Calculated properties

hexagonal-diamond germanium, (0001) in-plane biaxial strain of +1.2% by rev-vdW-DF2 -> energy relative to the unstrained structure 3.232 meV/atom, half-trace of the in-plane stress tensor (compression negative) 1.775 GPa
cubic perovskite caesium calcium fluoride by r2SCAN -> formation energy per atom -3.7 eV per atom
Zr$_{2}$HfSiO$_{8}$ (space group I-4, #82) by MACE-MPA-0+D3(BJ) (machine-learned potential) -> formation energy per atom -3.5 eV per atom
ordered Ge$_{0.125}$Si$_{0.875}$C (space group P3m1, #156), +1% uniaxial strain parallel to [0001] by PBE -> calculated band gap E$_{g}$ 2.0 eV
Mn$_{4}$P (space group Pm-3m, #221) by r2SCAN (remark: not the ground state) -> volume 17 A^3/atom
silicon(IV) oxide (space group C222$_{1}$, #20), (001) in-plane biaxial strain of -1% by non-SCC DFTB (tight binding) -> energy relative to the unstrained structure 0.628 meV/atom, half-trace of the in-plane stress tensor (compression negative) -0.720 GPa
V$_{2}$YDyO$_{8}$ (space group I-4, #82), using the YInV$_{2}$O$_{8}$ cell parameters by PBEsol -> highest spin moment of any atom 4.857 Bohr magnetons
Cd2SSe (space group P-4m2), +1.5% biaxial strain in the (001) plane by RPBE -> volume 29 A^3/atom
GeSiN$_{2}$O (space group Cm, #8), (100) in-plane biaxial strain of -0.75% by PBEsol -> lattice parameter along the a axis 10.20 angstrom, b lattice parameter 2.961 angstrom, c-axis lattice parameter 4.744 angstrom, density ρ 3.773 g/cm^3, mean nearest-neighbour distance 1.702 angstrom, shortest bond length from Ge to its first coordination sphere 1.767 angstrom
cubic lead(II) titanate by HSEsol -> calculated lowest direct bandgap 2.743 eV
MgTi11Si8 (space group P4/m) by r2SCAN (remark: doubtful: it includes the strain energy of another functional's geometry) -> formation energy per atom -0.7 eV per atom
ruthenia (space group Pa-3, #205) by SevenNet-l3i5 (machine-learned potential) -> modulus of rigidity (Hill average) 92.71 GPa, modulus of elasticity (Hill average) 251.6 GPa, C11 394.0 GPa, C12 241.7 GPa, C44 105.8 GPa, Hill-averaged Poisson ratio 0.357; vs experimental value: C44 = 144 GPa (Brillouin scattering)
platinum ditelluride (space group Pa-3, #205) by PBEsol (remark: doubtful) -> modulus of rigidity (Hill average) 38.51 GPa, modulus of elasticity (Hill average) 103.4 GPa, C11 155.8 GPa, C12 85.67 GPa, C44 40.98 GPa, Hill-averaged Poisson ratio 0.342
CdGeO2 (space group Pnma) by LDA -> hole effective mass (harmonic mean over directions) 1.143 m₀
SnPt$_{2}$Co$_{2}$Sb (space group R3m, #160) by PET-OMat-S (machine-learned potential) -> formation energy per atom 0.0 eV per atom
VBiLi$_{2}$O$_{6}$ (space group P4/m, #83) by LAK (remark: doubtful) -> D(E) averaged from about 0.2 eV below to about 0.2 eV above E$_{F}$ 0.059 states/eV per atom
ordered RbAuI$_{2.5}$Cl$_{0.5}$ (space group Cm, #8), (100) in-plane biaxial strain of -1% by PBEsol -> calculated band gap E$_{g}$ 0.3 eV
AuLiGa2 (space group Fm-3m) by PBE -> formation energy per atom -0.3 eV per atom
GeSi$_{2}$N$_{4}$ (space group Cc, #9), (001) in-plane biaxial strain of -1% by PBEsol -> calculated lowest direct bandgap 3.439 eV
ScN (space group Fm-3m), on the lattice of TbN by PBE -> Hill-averaged Poisson ratio 0.155
CsVMo2O8 (space group P-3m1), at 8 GPa by PBEsol -> magnetic moment 0.2 μ_B/atom
tungsten monocarbide (space group R3m, #160), (0001) in-plane biaxial strain of -3.6% by LDA -> D(E) averaged from about 0.2 eV below to about 0.2 eV above E$_{F}$ 0.354 states/eV per atom, Fermi-surface average of v$_{F}$ 4.649 10⁵ m/s, energy relative to the unstrained structure 64.23 meV/atom, half-trace of the in-plane stress tensor (compression negative) -30.66 GPa
ZrO2 (space group P42/nmc), -1.6% biaxial strain in the (001) plane by MACE-MPA-0 (machine-learned potential) -> energy relative to the unstrained structure 9.561 meV/atom, half-trace of the in-plane stress tensor (compression negative) -8.290 GPa
ordered MgS$_{0.5}$Se$_{0.5}$ (space group R-3m, #166), (11-20) in-plane biaxial strain of +2.4% by LDA -> volume 19 A^3/atom